First-principles data

- Cr (space group Im-3m): AM05 spin moment of chromium 0.00 μB; vs experiment: ordered moment 0.6 μB (bcc, for Cr, antiferromagnetic)
- Sc3CrO6 (space group R-3): r2SCAN+D4 spin moment of chromium 2.42 μB
- tongbaite (Cr3C2): r2SCAN+D4 spin moment of chromium 1.58 μB, spin moment of carbon 0.08 μB
- mcconnellite (CuCrO2): BEEF-vdW spin moment of chromium 2.42 μB; vs experiment: ordered moment 2.8 μB (single crystal, for Cr, 5 K, neutron diffraction)
- CrSb2 (space group Pnnm): vdW-DF-cx spin moment of chromium 2.54 μB; vs experiment: ordered moment 1.94 μB (marcasite, for Cr, neutron diffraction)
- CrSi (space group P213): vdW-DF2 spin moment of chromium 0.49 μB
- 1T-CrTe2: SCAN spin moment of chromium 2.97 μB
- PdCrO2 (space group R-3m): DFT (PBE) spin moment of chromium 2.22 μB; vs experiment: ordered moment 2.2 μB (for Cr, at 2 K, by neutron diffraction, on a single crystal)
- zircon-type YCrO4: r2SCANh spin moment of chromium 0.77 μB
- CrF2 (space group P21/c): r2SCAN+U spin moment of chromium 3.12 μB; vs experiment: ordered moment 3.96 μB (for Cr, 4.2 K)
- CrOCl (space group Pmmn): RPBE (remark: it relaxed far from the starting structure) spin moment of chromium 2.46 μB
- TlCr5Se8 (space group C2/m): HSEsol spin moment of chromium 2.98 μB
- CrAs (space group Pnma): revTPSS spin moment of chromium 2.23 μB, spin moment of arsenic 0.06 μB; vs experiment: ordered moment 1.7 μB (orthorhombic MnP-type, powder, for Cr, neutron diffraction)
- rhombohedral CrBr3: B3LYP (remark: it relaxed far from the starting structure) spin moment of chromium 2.92 μB; vs experiment: ordered moment 2.74 μB (rhombohedral layered, for Cr, 6 K, neutron powder diffraction)
- monoclinic CrCl3: DFT (PBE) spin moment of chromium 2.66 μB; vs experiment: CrCl3 (R-3): ordered moment 2.86 μB (for Cr, at 5.5 K, by neutron diffraction, on a single crystal)
- spinel HgCr2Se4: MS2 spin moment of chromium 2.78 μB; vs experiment: ordered moment 3 μB (for Cr, 2 K, saturation magnetization per Cr ion)